Computed values

- cubic BAs (space group F-43m): BLYP (remark: without LO-TO splitting) highest-frequency Γ mode without LO–TO splitting 653 cm⁻¹; vs experimental value: highest zone-centre phonon 698 cm⁻¹ (zinc blende, single crystal, 294 K, Raman spectroscopy)